First-principles data

tetragonal perovskite lead titanate, pressure: 20 GPa by DFT-PBEsol -> atomic volume 11.1 Å³ per atom [expt.: PbTiO3 (P4mm) at ambient pressure: volume = 12.66 Å³/atom (90 K, diffraction)]
AlB2N3 in I-4m2, +1% biaxial strain in the (100) plane by PET-OMat-S (machine-learned potential) -> atomic volume 7.5 Å³ per atom
ordered Al<sub>0.5</sub>In<sub>0.5</sub> in No. 123 by DFT-PBEsol -> atomic volume 21.2 Å³ per atom
tetragonal zirconia by rigid-ion Morse (force field) (remark: doubtful: this method may have relaxed the cell to another structure than the given one) -> atomic volume 11.0 Å³ per atom [expt.: volume = 11.16 Å³/atom (diffraction)]
KNa<sub>2</sub>CuO<sub>2</sub> in No. 107, pressure: 8 GPa by DFT-PBEsol -> atomic volume 14.2 Å³ per atom
rhombohedral barium titanate in No. 160, biaxially strained by +0.5% in the (0001) plane by DFT-PBEsol -> atomic volume 12.9 Å³ per atom [expt.: unstrained BaTiO3 (R3m): volume = 12.84 Å³/atom (diffraction)]
fcc lithium by DFT (LDA) -> atomic volume 18.7 Å³ per atom [expt.: volume = 21.35 Å³/atom (diffraction)]
rock-salt barium selenide in No. 225 by DFT (LDA) -> atomic volume 34.2 Å³ per atom [expt.: volume = 35.94 Å³/atom (diffraction)]